Calculated properties

1. MgHg4STe4 (I-4m2), -1.5% biaxial strain in the (001) plane: r2SCAN+D4 cell volume per atom 32.4 Å^3/atom
2. Ca2Zn3Si (R-3m): MACE-MPA-0 (machine-learned potential) cell volume per atom 19.3 Å^3/atom
3. KCdBiCl6 (P312, No. 149): DFT-r2SCAN cell volume per atom 31.5 Å^3/atom
4. SnTi2O (Cmmm, No. 65): DFT-PBEsol cell volume per atom 15.3 Å^3/atom
5. Sr (Fm-3m): DFT (LDA) cell volume per atom 48.7 Å^3/atom; vs expt.: volume 56.32 Å³/atom (diffraction)
6. TaTiW4Mo2 (P-4m2): DFT-PBEsol cell volume per atom 15.7 Å^3/atom
7. Hf2V3Pt (R-3m, No. 166): DFT-r2SCAN cell volume per atom 16.3 Å^3/atom
8. BaGa2Se2Te2 (Cccm, No. 66): DFT (LDA) cell volume per atom 30.3 Å^3/atom
9. Au2Zn4GeSi (P-6m2, No. 187): r2SCAN+D3(BJ) cell volume per atom 16.7 Å^3/atom
10. Ir2Ag3 (R-3m, No. 166): DFT-HSE06 cell volume per atom 15.7 Å^3/atom
11. YAl2CNO (R-3m, No. 166): DFT-PBEsol cell volume per atom 12.1 Å^3/atom
12. Cd3Zn2S4Se (R3m, No. 160), -0.5% uniaxial strain along [11-20]: Stillinger-Weber (force field) cell volume per atom 23.1 Å^3/atom